- tetragonal titanium germanide (Ti2Ge) (I4/mcm, No. 140): PBEsol+DMFT theoretical VBM–CBM gap 0.00 eV
- trigonal barium strontium niobium oxide (Ba3SrNb2O9) (P-3m1, No. 164), +3% strain along the [11-20] axis, no transverse cell relaxation: DD-RSH-CAM theoretical VBM–CBM gap 5.64 eV
- triclinic Al2Be2Si2P3N3 (P1, No. 1): DFT (PBEsol) theoretical VBM–CBM gap 0.81 eV
- tetragonal Ta-V-Pt-Al compound TaVPt2Al2 (P-4m2, No. 115): HSE06 hybrid DFT theoretical VBM–CBM gap 0.72 eV
- tetragonal Cd2SnSiBi4 (I-42m, No. 121): HSE06 hybrid DFT theoretical VBM–CBM gap 0.00 eV
- orthorhombic copper germanium selenide (Imm2, No. 44), +0.5% (001) biaxial strain: r2SCAN meta-GGA theoretical VBM–CBM gap 0.00 eV [lab value: unstrained Cu2GeSe3 (Imm2): band gap 0.78 eV (direct)]
- monoclinic ZnMgSb2O7 (C2, No. 5): DFT (PBEsol) theoretical VBM–CBM gap 1.76 eV
- GaInO3 II, -2.25% strain along the [11-20] axis, no transverse cell relaxation: r2SCAN meta-GGA theoretical VBM–CBM gap 2.39 eV [lab value: unstrained GaInO3 (β-Ga2O3 type, C2/m): band gap 3.3 eV (approximate)]
- monoclinic GeSi3 (Cm, No. 8): HISS theoretical VBM–CBM gap 1.33 eV
- Ba2In2O5 (Ima2), +2.4% uniaxial strain along [100]: B3LYP theoretical VBM–CBM gap 2.44 eV [lab value: Ba2In2O5 (Ima2): optical gap 2.94 eV (at an unstated temperature, by diffuse reflectance spectroscopy, on a polycrystal)]
- monoclinic Hg2MgSe2Te (Cm, No. 8): r2SCAN meta-GGA theoretical VBM–CBM gap 0.40 eV
- triclinic Ge4RuP4 (P1, No. 1), -1.5% (001) biaxial strain: vdW-DF2 theoretical VBM–CBM gap 1.14 eV